First-principles data

Al2O6SnTi (space group P-3) / r2SCAN+rVV10 / mean atomic volume 12 Å3/atom
sodium tetratungstate (space group P-1) / r2SCAN+rVV10 / mean atomic volume 14 Å3/atom
Br2Cl2OTe (space group P1) / DFT (r2SCAN) / mean atomic volume 32 Å3/atom
CdFr2Po4Sn (space group Fddd) / r2SCAN+rVV10 / mean atomic volume 46 Å3/atom
MgMnV2O6 (space group P1) / DFT (r2SCAN) / mean atomic volume 10 Å3/atom
GaHSnSr (space group P3m1) / DFT (PBE) / mean atomic volume 23 Å3/atom [expt.: volume 22.59 Å³/atom (diffraction)]
Cl3TlV (space group Pnma) / r2SCAN+U+rVV10 / mean atomic volume 24 Å3/atom
potassium hexachlorohafnate (space group P-31m) / HSEsol / mean atomic volume 31 Å3/atom
Li3O5V2 (space group P-1) / r2SCAN+U / mean atomic volume 9 Å3/atom
CsTbSiS4 (space group P212121) / r2SCAN+rVV10 / mean atomic volume 26 Å3/atom [expt.: volume 26.80 Å³/atom (diffraction)]
ClRe3S2Te2 (space group P-1) / DFT (PBE) / mean atomic volume 27 Å3/atom
chromium tribromide (space group Pm-3m) / r2SCAN+U / mean atomic volume 32 Å3/atom [expt.: CrBr3 (R-3): volume 25.74 Å³/atom (diffraction)]
arsenic trioxide (space group P4122) / r2SCAN+D4 / mean atomic volume 14 Å3/atom [expt.: As2O3 (P21/c): volume 15.41 Å³/atom (diffraction)]
Ge2K3Ni6P4 (space group Cm) / DFT (PBEsol) / mean atomic volume 19 Å3/atom
SbBO3 (space group Pna21) / DFT-LDA / mean atomic volume 13 Å3/atom
barium thiosilicate (space group Pnma) / r2SCAN+rVV10 / mean atomic volume 27 Å3/atom